First-principles data

LaTaON$_2$ (P2$_1$/c, monoclinic)
functional: DFT-r2SCAN
theoretical direct gap E$_g$^dir: 1.82 eV
theoretical E$_g$^SOC: 1.63 eV
observed: LaTaON2 (alloy, Imma): band gap 2.0 eV (optical measurement); LaTaON2 (C2/m): band gap 1.99 eV (powder, diffuse reflectance)

Sc2BiAs (P63/mmc)
functional: DFT-r2SCAN
reflectivity at 450 nm: 51 %
reflectivity at 550 nm: 45 %
reflectivity at 633 nm: 42 %
reflectivity at 650 nm: 42 %

La$_2$Ga$_3$ (Cmce, orthorhombic)
functional: DFT-r2SCAN
⟨V$_{Bader}$⟩(La): 25.0 Å³
⟨V$_{Bader}$⟩(Ga): 24.2 Å³

Sc$_3$Ir (Pnma, orthorhombic)
functional: DFT-r2SCAN
unscreened Drude plasma energy: 1.81 eV
lowest unscreened intraband plasma energy over electric-field directions: 1.71 eV
energy of the lowest plasmon mode: 11.98 eV
solar absorptance at zero transmittance: 48 %
light transmittance τ$_v$ of a 10 nm layer: 29 %
spectral extent of optical hyperbolicity: 0.00 eV